First-principles data

formula  space group  measured  method  result
hexagonal Ti5P3  P6_3/mcm, hexagonal  -  r²SCAN  N_3d(EF) of Ti in states/(eV·Ti atom) 1.23; N_3p(EF) of P in states/(eV·P atom) 0.070
Mn2F7  P-1  -  r2SCAN+U+rVV10  energy above the hull (EAH) 91 meV per atom; ρ 3.40 g/cm^3
triclinic C20H30Li2N2O12  P-1, triclinic  -  r2SCAN+rVV10  calculated lowest direct bandgap 2.39 eV
gamma-InSe  R3m  electron mass 0.138 m_e (gamma polytype, rhombohedral, in the basal plane, cyclotron mass measurement)  r2SCAN+rVV10  electron band mass 0.12 m_e
cubic Bi2Ca6ON  Fm-3m, cubic  -  r²SCAN  reflectance dip wavelength 710 nm; reflectivity at the dip 11 %
orthorhombic OsPuGeH2  Cmcm, orthorhombic  -  r²SCAN  calculated energy gap including spin-orbit interaction 0.00 eV
monoclinic Pt8Rh2Co  C2/m, monoclinic  -  r²SCAN  cell volume per atom 14.8 Å³/atom
monoclinic ZnMg11Ba  C2/m, monoclinic  -  r²SCAN  electric field gradient Vzz at Ba 3.12 ×10²¹ V/m²; Ba quadrupolar asymmetry parameter ηQ 0.46; unsigned quadrupole coupling constant (QCC) of Ba 17.8 MHz; highest-frequency Ba NQR line 9.20 MHz; electric field gradient Vzz at Zn 0.87 ×10²¹ V/m²; Zn quadrupolar asymmetry parameter ηQ 0.91